First-principles data

SnSi₂ (space group #119) was studied in BLYP, where its calculated max. energy gap near EF equals 0.429 eV and its calculated E_gap (HOMO-LUMO) equals 0.429 eV. Within PBE+D3(BJ), HfZrS₃Se (space group #156) is found to have a calculated max. energy gap near EF of 0.391 eV and a calculated E_gap (HOMO-LUMO) of 0.391 eV. Within PBE0@PBE, a 2D slab of molybdenum(IV) selenide (MoSe₂) is found to have a calculated max. energy gap near EF of 2.742 eV and a calculated E_gap (HOMO-LUMO) of 2.742 eV. A neutral C vacancy defect in K₂PdC₂ (space group #164) (supercell size: 30 atoms) was studied in vdW-DF-cx, where its calculated max. energy gap near EF equals 0.597 eV and its calculated E_gap (HOMO-LUMO) equals 0.407 eV. In experiments on K2PdC2 (P-3m1), the optical gap is 2.55 eV (at the absorption edge's inflection point, at an unstated temperature, by diffuse reflectance, on a powder). Within hybrid DFT (HSE06), AgCuHgI₄ (space group #16) (remark: doubtful) is found to have a calculated max. energy gap near EF of 1.661 eV. Within DFT (PBE), Sb at the S position (site 2 of 2) in Zn₃STe₂ (space group #156) (16.7% Sb doping) is found to have a calculated max. energy gap near EF of 0.811 eV and a calculated E_gap (HOMO-LUMO) of 0.000 eV. Pb at the Al position in ordered Al₀.₂₅In₀.₇₅N (space group #215) (site fraction 1/4) was studied in mBJ, where its calculated max. energy gap near EF equals 0.955 eV and its calculated E_gap (HOMO-LUMO) equals 0.000 eV. A neutral Si-on-C antisite (site 2 of 5) in ordered Sn₀.₂Si₀.₈C (space group #156) (supercell size: 40 atoms) was studied in HSE06@PBE, where its calculated max. energy gap near EF equals 1.124 eV and its calculated E_gap (HOMO-LUMO) equals 1.124 eV. Within r2SCAN+D3(BJ), a neutral Se-on-S antisite in In₃GaSe₃S (space group #156) (supercell size: 32 atoms) is found to have a calculated max. energy gap near EF of 0.922 eV and a calculated E_gap (HOMO-LUMO) of 0.922 eV. A 2D slab of AlBN₂ was studied in hybrid DFT (HSE06), where its calculated max. energy gap near EF equals 4.510 eV and its calculated E_gap (HOMO-LUMO) equals 4.510 eV. Mg₅ZnO₆ (space group #10) was studied in hybrid DFT (HSE06), where its calculated max. energy gap near EF equals 5.181 eV and its calculated E_gap (HOMO-LUMO) equals 5.181 eV. A neutral O vacancy defect in Ba₂LaTaO₆ (space group #148) (supercell size: 40 atoms) was studied in DFT (r2SCAN), where its calculated max. energy gap near EF equals 3.107 eV and its calculated E_gap (HOMO-LUMO) equals 0.655 eV. Within PBE+D3(BJ), Sn₃GeSi₂N₈ (space group #6) is found to have a calculated max. energy gap near EF of 1.252 eV and a calculated E_gap (HOMO-LUMO) of 1.252 eV. Within LAK, a neutral native Zr interstitial in t-zirconium(IV) oxide (supercell size: 24 atoms) is found to have a calculated max. energy gap near EF of 2.280 eV and a calculated E_gap (HOMO-LUMO) of 1.557 eV. In the lab, undoped ZrO2 (tetragonal, P42/nmc) shows a band gap of 5.8 eV. A neutral O vacancy defect (next to 2 Ge, 2 O and 1 Ti) in Ge₂ZrTiO₈ (space group #21) (supercell size: 36 atoms) was studied in hybrid DFT (HSE06), where its calculated max. energy gap near EF equals 2.713 eV and its calculated E_gap (HOMO-LUMO) equals 2.713 eV. Within DFT (PBE), a neutral K vacancy defect (12-fold site) in K₃Mn₂Cl₇ (space group #139) (supercell size: 24 atoms) is found to have a calculated max. energy gap near EF of 0.989 eV and a calculated E_gap (HOMO-LUMO) of 0.000 eV. Within HSE06@PBE, Sn at the Si position in stishovite (silicon(IV) oxide) (space group #136) (site fraction 1/16) is found to have a calculated max. energy gap near EF of 6.450 eV and a calculated E_gap (HOMO-LUMO) of 6.450 eV. As measured, undoped SiO2 (P42/mnm) has an optical gap of 8.75 eV (single crystal, 290 K, optical absorption threshold). Within PBEsol0, ordered AlAs₀.₅Sb₀.₅ (space group #160) is found to have a calculated max. energy gap near EF of 1.809 eV and a calculated E_gap (HOMO-LUMO) of 1.809 eV. Within DFT (PBE), a neutral Se-on-Sn antisite (site 2 of 2) in SnSSe (space group R3m) (24-atom cell) is found to have a calculated max. energy gap near EF of 0.506 eV and a calculated E_gap (HOMO-LUMO) of 0.506 eV. When SnSSe (alloy, P-3m1) is measured, the band gap is 1.59 eV (nanostructure, diffuse reflectance). Nb at the Ta position in aluminum orthotantalate (AlTaO₄) (space group #109) (site fraction 1/6) was studied in rev-vdW-DF2, where its calculated max. energy gap near EF equals 2.377 eV and its calculated E_gap (HOMO-LUMO) equals 2.377 eV. Within DFT (r2SCAN), a neutral Si-on-Ge antisite in Ge3Si3N8 (space group P-6) (28-atom cell) is found to have a calculated max. energy gap near EF of 3.839 eV and a calculated E_gap (HOMO-LUMO) of 3.839 eV. A neutral Na-on-Al antisite in α-sodium aluminum dioxide (space group #166) (+1.2% biaxial strain in the (0001) plane of the ordered structure, 28-atom supercell) was studied in PBE+D3(BJ), where its calculated max. energy gap near EF equals 4.588 eV and its calculated E_gap (HOMO-LUMO) equals 0.000 eV. Cl at the F position in alpha-potassium acid fluoride (space group #140) (site fraction 1/16) was studied in HSE03, where its calculated max. energy gap near EF equals 7.217 eV and its calculated E_gap (HOMO-LUMO) equals 7.217 eV. Se at the Cl position in muriate of potash (KCl) (site fraction 1/16) was studied in B3LYP, where its calculated max. energy gap near EF equals 3.514 eV, its calculated E_gap (HOMO-LUMO) equals 1.813 eV, its M_tot per cell equals 1 μ_B and its highest spin moment of any atom equals 0.516 μ_B. Measurements on undoped KCl (rock salt, Fm-3m) find a band gap of 8.7 eV (mostly low-temperature values). Within DFT (r2SCAN), In2GaAlN4 (space group Pm) is found to have a calculated max. energy gap near EF of 1.157 eV and a calculated E_gap (HOMO-LUMO) of 1.157 eV. Within DFT (PBEsol), Si₆CN₇ (space group #147) (large pair separation) (remark: doubtful: the moment doesn't fit the electron count, so bands are partly filled on this k-mesh) is found to have a calculated max. energy gap near EF of 2.674 eV and a calculated E_gap (HOMO-LUMO) of 0.000 eV. Within PBE0@PBE, ordered Ga₀.₅Al₀.₅N (space group #156) is found to have a calculated max. energy gap near EF of 4.658 eV and a calculated E_gap (HOMO-LUMO) of 4.658 eV. Within PBE0, Bi substituting for Sn in SnSiC2 (space group P63mc) (12.5% Bi) is found to have a calculated max. energy gap near EF of 0.940 eV and a calculated E_gap (HOMO-LUMO) of 0.000 eV. Within DFT (r2SCAN), I substituting for Te (6-fold site) in a sheet of SnBi2Te4 (6.25% I) (remark: doubtful: the moment doesn't fit the electron count, so bands are partly filled on this k-mesh) is found to have a calculated max. energy gap near EF of 0.885 eV and a calculated E_gap (HOMO-LUMO) of 0.000 eV. Cu at the Mg position in BaMg₂P₂ (space group #164) (site fraction 1/12) was studied in DFT (r2SCAN), where its calculated max. energy gap near EF equals 1.231 eV and its calculated E_gap (HOMO-LUMO) equals 0.000 eV. Within HSE06@PBE, N substituting for O (site 4 of 6) in La3YO6 (space group P3m1) (1 in 18) is found to have a calculated max. energy gap near EF of 2.929 eV, a calculated E_gap (HOMO-LUMO) of 1.931 eV, a M_tot per cell of 1 μ_B and a highest spin moment of any atom of 0.234 μ_B. Within DFT (r2SCAN), ordered MoS₀.₇₅Se₁.₂₅ (space group #156) is found to have a calculated max. energy gap near EF of 0.286 eV and a calculated E_gap (HOMO-LUMO) of 0.286 eV.